DFT results

1. SrMg2P2 (space group P-3m1): r2SCAN elastic shear modulus 45 GPa, tensile modulus 107 GPa
2. orthorhombic IrZr<sub>3</sub>N (space group Cmcm): r2SCAN theoretical density 9.41 g/cm³, energy above the lowest-energy combination of other phases -16 meV atom⁻¹, E<sub>coh</sub> per atom 7.07 eV/atom, N(E<sub>F</sub>) 0.50 per eV per atom
3. Heusler FeCo<sub>2</sub>Ge (211) (space group Fm-3m): r2SCAN electron work function 4.28 eV
4. double perovskite MoZnSr<sub>2</sub>O<sub>6</sub> (space group I4/m): HSE06 calculated E<sub>g</sub>^dir 3.79 eV, calculated electronic band gap E<sub>g</sub> with SOC included 3.63 eV [measured: band gap = 2.7 eV (powder, diffuse reflectance)]
5. hexagonal Rh<sub>3</sub>ZrGe<sub>2</sub> (space group P6<sub>3</sub>/mmc): r2SCAN elastic shear modulus 76 GPa, tensile modulus 203 GPa
6. hexagonal CuTi<sub>5</sub>Sb<sub>3</sub> (0001) (space group P6<sub>3</sub>/mcm): r2SCAN electron work function 3.45 eV
7. tetragonal aurous chloride (AuCl) (space group I4<sub>1</sub>/amd): DD-r2SCANH with spin-orbit coupling calculated energy gap 2.70 eV
8. DyZn (space group Pm-3m): r2SCAN theoretical density 8.48 g/cm³, energy above the lowest-energy combination of other phases -24 meV atom⁻¹, N(E<sub>F</sub>) 1.11 per eV per atom
9. defect chalcopyrite cadmium gallium telluride (100) (space group I-4): r2SCAN+rVV10 E<sub>surf</sub> 0.52 J m-2
10. tetragonal Zn<sub>3</sub>Co (space group I4/mmm): r2SCAN elastic shear modulus 57 GPa, tensile modulus 150 GPa
11. monoclinic dipotassium cyanamide (K<sub>2</sub>CN<sub>2</sub>) (space group C2/m): AFQMC on cohesion (with the RPA's size correction) atomisation energy per atom calculated with AFQMC 4.337 eV/atom, fraction of the cohesive energy due to electron correlation 42 %
12. half-Heusler ZrPdGe (space group F-43m): r2SCAN bulk modulus 142 GPa
13. cubic Al<sub>3</sub>Mn<sub>2</sub> (110) (space group P4<sub>1</sub>32): r2SCAN E<sub>surf</sub> 1.49 J m-2
14. orthorhombic beryllium silicon nitride: AFQMC on cohesion (against r2SCAN) AFQMC correction to E<sub>coh</sub> 0.01 eV/atom
15. tetragonal AgYTe<sub>2</sub> (space group P-42<sub>1</sub>m): r2SCAN calculated energy gap 1.12 eV
16. cubic Bi<sub>4</sub>Cu<sub>3</sub>La<sub>3</sub> (space group I-43d): HSEsol magnetic moment per atom 0.00 μ_B/atom